DFT results

## yttrium lutetium chromium oxide YLuCr2O8 (space group Pmma), (2+2) SL
r2SCAN meta-GGA results
mean atomic volume: 13.0 A^3/atom

## CN2Ti6 (space group P-31m)
DFT (PBEsol) results
formation energy from the elements: -1.17 eV atom⁻¹

## TaMoVCrC2 (space group Pm), 2 + 2 superlattice
OFR2 results
electronic DOS in a window of about ±0.4 eV centered on the Fermi energy: 0.651 states/eV per atom

## GeS4Si (space group Pc), (2+2) SL
PET-OMat-S (machine-learned potential) results
Voigt–Reuss–Hill shear modulus: 15.61 GPa
modulus of elasticity (Hill average): 37.68 GPa
Poisson's ratio (Hill): 0.207
longitudinal wave speed cL in a polycrystal: 4.035 km/s
polycrystalline transverse sound velocity: 2.454 km/s
elastic-constant Debye temperature TD: 278.1 K

## Ag-In compound Ag2In (space group Cmcm)
HSEsol results
computed E_gap: 0.00 eV

## Sr-La-Au-Sn compound SrLaAu4Sn4 (space group P4/nmm), (2+2) SL
r2SCAN meta-GGA results
electronic DOS in a window of about ±0.4 eV centered on the Fermi energy: 0.378 states/eV per atom

## Co-Ni-Pd compound Co8NiPd (space group Pmmn), (2+2) SL
DFT (PBEsol) results
remark: doubtful: differences from other cells or methods may come from unequal k-meshes, smearings or other settings
net magnetization: 1.44 μB/atom

## AlB2-type B2Ta
PET-OMAD-S (machine-learned potential) results
elastic constant C44: 222.2 GPa
Poisson's ratio (Hill): 0.223
longitudinal wave speed cL in a polycrystal: 6.414 km/s
polycrystalline transverse sound velocity: 3.829 km/s
elastic-constant Debye temperature TD: 605.8 K
experimental value: Debye temperature 545 K

## Y-Au-Cd compound YAuCd (space group P4/mmm)
PET-OMat-S (machine-learned potential) results
mean atomic volume: 22.8 A^3/atom

## C2CuN3 (space group Cmcm)
HSE06+D3 results
lattice parameter b: 6.272 Å
length of lattice vector c: 15.66 Å
density ρ: 2.427 g/cm^3
mean nearest-neighbour distance: 1.290 Å
average distance between Cu and its 2 nearest neighbours: 1.809 Å
experimental value: a = 3.563, b = 6.111, c = 15.259 Å (293 K, powder X-ray diffraction, on the paper's own axes)

## Pb3SnSe4 (space group Pmm2)
DFT (PBEsol) results
mean atomic volume: 27.9 A^3/atom

## vanadium tungsten oxide VWO4 (space group Pmn2_1), (2+2) SL
HISS results
largest atomic spin magnetic moment: 1.583 μB

## Er2SbSe (space group R-3m)
HISS results
largest atomic spin magnetic moment: 3.026 μB

## Ru-Co-Cu-Al compound RuCoCuAl (space group P4mm)
PBEsol+SOC results
electronic DOS in a window of about ±0.4 eV centered on the Fermi energy: 1.121 states/eV per atom
largest atomic spin magnetic moment: 1.021 μB
largest single-atom μ_orb (magnitude): 0.066 μB

## Sc-Au compound ScAu (space group Pmma)
HSE06 hybrid DFT results
computed E_gap: 0.00 eV
experimental value: ScAu (CsCl type, Pm-3m): band gap 0 eV (a metal, no gap)

## rock salt PbSe
GAM results
mean atomic volume: 32.5 A^3/atom
experimental value: volume 28.67 Å³/atom (298 K, diffraction)